When a two-dimensional crystal of SnAsTe3 is calculated with r2SCAN, the work function φ is 4.98 eV. When Si substituting for O in rutile SnO2 in P42/mnm (1 in 16) is calculated with DD-r2SCANH, the theoretical widest gap in the density of states around EF is 1.799 eV and the theoretical electronic gap between occupied and empty levels is 1.621 eV. Measurements on undoped SnO2 (P42/mnm) find a band gap of 3.6 eV (bulk). When an Ir(Pt) center in Ti2Pt2Pd in #127 (on 1 of 12 sublattice sites) is calculated with PBEsol, the N(E) within ~0.4 eV of EF is 0.703 states/eV per atom. When CoPtCu2 in I-4m2 is calculated with PBEsol, the N(E) within ~0.2 eV of EF is 1.012 states/eV per atom, the Fermi-surface average of vF is 2.595 10⁵ m/s, the spin polarization near the Fermi level is -67.18 % and the maximum site-projected spin moment is 1.703 Bohr magnetons. When a V(Lu)[0] center (4-fold site) in Lu5Ga3O in #69 (simulation box of 36 atoms) is calculated with rev-vdW-DF2, the N(E) within ~0.4 eV of EF is 0.568 states/eV per atom. We ran mTASK on a (110)-oriented surface of Hf2MoPd in #225 (11.5 Å thick layer) and found that its N(E) within ~0.2 eV of EF is 0.627 states/eV per atom. When a (110)-oriented surface of Nb2Ti3C5 in #12 (8.7 Å thick layer) is calculated with r2SCAN, the N(E) within ~0.2 eV of EF is 0.312 states/eV per atom. When a neutral Ir vacancy (site 2 of 3) in La2Ir4SbAs3 in P-4m2 (30-atom cell, from the pure elements) is calculated with MS0 (remark: doubtful: it includes the strain energy of another functional's geometry), the energy of formation is 0.31 eV. We ran r2SCAN on the (0001) surface of Mg3Zr2 in R-3m (12.9 Å film) and found that its N(E) within ~0.2 eV of EF is 1.469 states/eV per atom. We ran SOGGA11 on BaMgInGa3 in P3m1 and found that its formation energy from the elements is -0.36 eV per atom. When a Cu(Zn) center in Ag2ZnSiS4 in #7 (on 1 of 4 sublattice sites) is calculated with rMS-RPBEl, the theoretical widest gap in the density of states around EF is 1.897 eV and the theoretical electronic gap between occupied and empty levels is 0.000 eV. Experiment gives undoped Ag2ZnSiS4 (Pc) an optical gap of 3.28 eV (at an unstated temperature, by diffuse reflectance spectroscopy). When Zr3S2Se4 in #146 is calculated with r2SCAN (remark: doubtful: it includes the strain energy of another functional's geometry), the formation energy from the elements is -1.65 eV per atom. When U3Ga5 in #65 is calculated with HSE06, the formation energy from the elements is -0.20 eV per atom. When La3Ga4Cl in #140 is calculated with optPBE-vdW, the N(E) within ~0.4 eV of EF is 0.423 states/eV per atom. When a S(Te) center in Y6ZnTe2 in #189 (on 1 of 6 sublattice sites) is calculated with HSE06, the substitutional energy is 0.22 eV. We ran r2SCAN-L on a Ni(Ta)[0] center in TaNiSi in #62 (24-atom cell, chemical potentials of the pure elements) (remark: doubtful: it includes the strain energy of another functional's geometry) and found that its energy of formation is 1.31 eV.